Crystal  Symmetry  Case  Theory  Remark  Result  measured
Ag2O  P42/mnm, #136  -  HISS  -  maximum zone-centre phonon frequency ω_max of the modelled cell 446.4 cm-1  -
CoMo2B2  Immm, #71  -0.5% (001) biaxial strain  DFT-r2SCAN  -  unit-cell edge length a 3.139 Å; unit-cell parameter b 4.515 Å; cell parameter along the c axis 7.101 Å; density 8.990 g/cc; mean distance to the closest neighbouring atom 2.080 Å; smallest first-neighbour distance of boron 1.857 Å  CoMo2B2 (Immm): a = 3.166, b = 4.568, c = 7.091 Å (powder XRD, on the paper's own axes)
Co2CaBP  I4mm, #107  -  optB86b-vdW  -  average DOS within approximately ±0.2 eV of the Fermi level 0.398 states/eV per atom  -
Cd2BeSeTe2  P3m1, #156  -  DFT-PBEsol  -  Debye temperature from elastic constants 162.8 K  -
Cu3PTe4  P-43m  -  DFT (LDA)  without LO-TO splitting  highest Γ-point phonon frequency 260 cm-1  -
RhIrTi2Sb2  P-4m2, #115  -  DFT-r2SCAN  -  bulk modulus B0 163 GPa  -
Ga2AlBAs4  P3m1  -  SCAN  doubtful: it includes the strain energy of another functional's geometry  formation energy from the elements -0.19 eV atom⁻¹  -
CdCuAgSiSe4  I-4, #82  constrained to the AgCuZnSiSe4 lattice  PET-OMat-S (machine-learned potential)  without LO-TO splitting  highest Γ-point phonon frequency 414 cm-1  -
AgSr2NaCl6  R3, #146  -  DFT-r2SCAN  -  lowest optical-branch frequency at the BZ center (negative for an imaginary mode) 52.17 cm-1; ε∞ (isotropic average) 2.718; mean long-wavelength refractive index 1.649; extraordinary minus ordinary refractive index -0.009  -
Sc2SSe2  Immm, #71  -  mBJ  -  harmonic mean of the directional hole effective masses 0.397 m_e  -
SnNiSrGe2  I4mm, #107  -  BEEF-vdW  -  formation energy from the elements -0.38 eV atom⁻¹  -
CuSr2  I4/mcm, #140  -  PET-MAD-S 1.6 (machine-learned potential)  -  bulk modulus B0 23 GPa  -